According to PBEsol, Cd2 S1 Te1 [R3m, no. 160] (at 1.5 GPa) has an a-axis length of 4.313 Å, a unit cell dimension c of 42.47 Å, a ρ of 5.598 g/cc, an average nearest-neighbour interatomic distance of 2.602 Å, a shortest center-to-vertex distance in the Te coordination polyhedron of 2.737 Å and a distance from Te to its farthest first-shell neighbor of 2.790 Å.
At the PBEsol level, Ga5AlAs6 [P3m1] shows an a-axis length of 4.024 Å, a unit cell dimension c of 19.70 Å, a ρ of 4.960 g/cc and an average nearest-neighbour interatomic distance of 2.463 Å.
At the PBE level, In3GaP4 [P-4m2] (+1.6% biaxial strain in the (001) plane) shows an a-axis length of 4.194 Å, a unit cell dimension c of 11.54 Å, a ρ of 4.403 g/cc, an average nearest-neighbour interatomic distance of 2.530 Å, a shortest center-to-vertex distance in the P coordination polyhedron of 2.454 Å and a distance from P to its farthest first-shell neighbor of 2.580 Å.
According to PBEsol, In2AlGaN4 [P3m1] (+1.6% uniaxial strain along [11-20]) has an a-axis length of 3.330 Å, a unit cell dimension c of 10.91 Å, a ρ of 5.995 g/cc, an average nearest-neighbour interatomic distance of 1.974 Å, a shortest center-to-vertex distance in the Al coordination polyhedron of 1.868 Å and a distance from Al to its farthest first-shell neighbor of 2.010 Å.
At the PBE+D3(BJ) level, Pt3 Se8 Zr1 [P2/m, no. 10] (at 6 GPa) shows an a-axis length of 6.286 Å, a unit-cell edge length b of 3.695 Å, a unit cell dimension c of 10.08 Å, a ρ of 9.283 g/cc, an average nearest-neighbour interatomic distance of 2.530 Å and a shortest center-to-vertex distance in the Pt coordination polyhedron of 2.475 Å.
According to PBE, Pb7 S4 Se3 [R-3m, no. 166] (under uniaxial strain of +1.5% in the [0001] direction) has an a-axis length of 4.290 Å, a unit cell dimension c of 75.04 Å, a ρ of 7.564 g/cc, an average nearest-neighbour interatomic distance of 3.042 Å, a shortest center-to-vertex distance in the S coordination polyhedron of 3.019 Å and a distance from S to its farthest first-shell neighbor of 3.023 Å.
According to PBEsol, Al1 C1 Ti1 W1 [P-6m2, no. 187] (at 8 GPa) has an a-axis length of 2.961 Å, a unit cell dimension c of 13.37 Å, a ρ of 8.860 g/cc and an average nearest-neighbour interatomic distance of 2.240 Å.
According to PBEsol, Al2 P1 Sb1 [R3m, no. 160] (ε_biax = -2% in the (0001) plane) has an a-axis length of 4.024 Å, a unit cell dimension c of 20.47 Å, a ρ of 3.587 g/cc, an average nearest-neighbour interatomic distance of 2.433 Å, a shortest center-to-vertex distance in the P coordination polyhedron of 2.368 Å and a distance from P to its farthest first-shell neighbor of 2.428 Å.
At the PBE level, Au2 Br3 Cl3 Cs2 [Fmm2, no. 42] shows an a-axis length of 11.04 Å, a unit-cell edge length b of 11.69 Å, a unit cell dimension c of 10.89 Å, a ρ of 4.754 g/cc and an average nearest-neighbour interatomic distance of 2.720 Å.
At the LDA level, Co4 Cu1 Ni3 [Pmmm, no. 47] (at 6 GPa) shows an a-axis length of 3.375 Å, a unit-cell edge length b of 3.484 Å, a unit cell dimension c of 6.753 Å, a ρ of 9.943 g/cc, an average nearest-neighbour interatomic distance of 2.379 Å and a shortest center-to-vertex distance in the Cu coordination polyhedron of 2.407 Å.
According to PBEsol, CuPt-ordered In2SbAs (ε_biax = -1.2% in the (0001) plane) has an a-axis length of 4.407 Å, a unit cell dimension c of 22.05 Å, a ρ of 5.727 g/cc, an average nearest-neighbour interatomic distance of 2.675 Å, a shortest center-to-vertex distance in the Sb coordination polyhedron of 2.760 Å and a distance from Sb to its farthest first-shell neighbor of 2.820 Å.
According to PBEsol, Cu4PdNiSn2 [Pmm2] (-1% biaxial strain in the (001) plane) has an a-axis length of 4.271 Å, a unit-cell edge length b of 5.341 Å, a unit cell dimension c of 4.836 Å, a ρ of 9.885 g/cc, an average nearest-neighbour interatomic distance of 2.596 Å and a shortest center-to-vertex distance in the Pd coordination polyhedron of 2.675 Å.
Experimentally, MoSi2 (P6222) has a = 4.596, c = 6.55 Å (CrSi2 type, hexagonal, 300 K) and a density of 6.29 g/cm³ (C40, hexagonal, X-ray). According to PBEsol, β-MoSi2 has an a-axis length of 4.574 Å, a unit cell dimension c of 6.566 Å, a ρ of 6.368 g/cc and an average nearest-neighbour interatomic distance of 2.551 Å.
According to rev-vdW-DF2, Ag1 Bi1 H1 N1 [R3m, no. 160] has an a-axis length of 3.357 Å, a unit cell dimension c of 19.54 Å, a ρ of 8.670 g/cc and an average nearest-neighbour interatomic distance of 2.119 Å.
According to PBEsol, Ba1 O6 Sr1 Zr2 [P4/mmm, no. 123] has an a-axis length of 4.162 Å, a unit cell dimension c of 8.322 Å, a ρ of 5.799 g/cc and an average nearest-neighbour interatomic distance of 2.244 Å.
In the lab, TiCoSi (Pnma) shows a = 6.1 Å (powder, Guinier X-ray diffraction, on the paper's own axes). At the PBEsol level, TiCoSi [Pnma] shows an a-axis length of 6.050 Å, a unit-cell edge length b of 3.672 Å, a unit cell dimension c of 6.809 Å, a ρ of 5.923 g/cc and an average nearest-neighbour interatomic distance of 2.368 Å.
At the PBEsol level, Al3 Ir1 Ru4 Ti2 [P4mm, no. 99] (ε_biax = -1.6% in the (001) plane) shows an a-axis length of 2.967 Å, a unit cell dimension c of 15.16 Å, a ρ of 9.619 g/cc, an average nearest-neighbour interatomic distance of 2.570 Å, a shortest center-to-vertex distance in the Ru coordination polyhedron of 2.545 Å and a distance from Ru to its farthest first-shell neighbor of 2.608 Å.
According to PBE, Co1 In1 Ni1 [P6_3/mmc, no. 194] (at 16 GPa) has an a-axis length of 4.212 Å, a unit cell dimension c of 4.999 Å, a ρ of 10.05 g/cc, an average nearest-neighbour interatomic distance of 2.454 Å, a shortest center-to-vertex distance in the In coordination polyhedron of 2.432 Å and a distance from In to its farthest first-shell neighbor of 2.734 Å.
At the PBE level, Sc7InN8 [P2/m] (at 12 GPa) shows an a-axis length of 5.462 Å, a unit-cell edge length b of 3.159 Å, a unit cell dimension c of 10.44 Å, a ρ of 5.066 g/cc, an average nearest-neighbour interatomic distance of 2.210 Å and a shortest center-to-vertex distance in the Sc coordination polyhedron of 2.178 Å.
At the PBE level, Co6 Mo1 W1 [P-6m2, no. 187] (at 5 GPa) shows an a-axis length of 5.072 Å, a unit cell dimension c of 4.063 Å, a ρ of 11.62 g/cc, an average nearest-neighbour interatomic distance of 2.480 Å, a shortest center-to-vertex distance in the W coordination polyhedron of 2.531 Å and a distance from W to its farthest first-shell neighbor of 2.536 Å.
At the PBEsol level, IrCo [R-3m] (-0.5% biaxial strain in the (0001) plane) shows an a-axis length of 2.622 Å, a unit cell dimension c of 12.45 Å, a ρ of 16.89 g/cc, an average nearest-neighbour interatomic distance of 2.568 Å, a shortest center-to-vertex distance in the Ir coordination polyhedron of 2.568 Å and a distance from Ir to its farthest first-shell neighbor of 2.622 Å.
At the PBE level, Au3 Co3 Fe2 [Pmmm, no. 47] (at 8 GPa) shows an a-axis length of 3.749 Å, a unit-cell edge length b of 3.777 Å, a unit cell dimension c of 7.524 Å, a ρ of 13.70 g/cc, an average nearest-neighbour interatomic distance of 2.593 Å and a shortest center-to-vertex distance in the Fe coordination polyhedron of 2.558 Å.
According to PBEsol, Al1 As1 Bi3 Ga2 In1 [Cm, no. 8] (under uniaxial strain of -1% in the [010] direction) has an a-axis length of 14.78 Å, a unit-cell edge length b of 4.362 Å, a unit cell dimension c of 7.710 Å, a ρ of 6.662 g/cc, an average nearest-neighbour interatomic distance of 2.627 Å and a shortest center-to-vertex distance in the Al coordination polyhedron of 2.557 Å.
According to r²SCAN, Al1 Ga1 P2 [P3m1, no. 156] (under uniaxial strain of -0.5% in the [0001] direction) has an a-axis length of 3.858 Å, a unit cell dimension c of 6.317 Å, a ρ of 3.235 g/cc, an average nearest-neighbour interatomic distance of 2.363 Å, a shortest center-to-vertex distance in the P coordination polyhedron of 2.361 Å and a distance from P to its farthest first-shell neighbor of 2.373 Å.